hcp elemental silver (P63/mmc) ((11-20) in-plane biaxial strain of +1.5%) was studied in r2SCAN (remark: doubtful: the k-mesh, or the interpolation on it, may be too coarse), where its lattice constant c equals 4.808 Å, its mean distance to the nearest neighbour equals 2.866 Å, its shortest distance from Ag to its first shell of neighbours equals 2.866 Å and its longest distance from Ag to its first shell of neighbours equals 2.936 Å. Experimentally, unstrained Ag (P63/mmc) has a = 2.93, c = 4.79 Å (diffraction). RuNi3Ge2Si2 (Pm) was studied in PET-OMat-S (machine-learned potential), where its shear modulus (Hill average) equals 73.64 GPa, its Young's modulus (Hill average) equals 192.0 GPa, its Poisson's ratio (Hill average) equals 0.303, its longitudinal speed of sound in a polycrystal equals 5.902 km/s, its transverse speed of sound in a polycrystal equals 3.136 km/s and its elastic Debye temperature equals 440.7 K. Within PBE+D3(BJ), CsCdF2I (Pmmm) is found to have a hole mass (harmonic mean over directions) of 0.710 m_e. Within PBE, In2Pd3Ge (R-3m) (fixed Ca2Pd3Ge cell) is found to have a density of states within about 0.2 eV of the Fermi level of 0.558 states/eV per atom.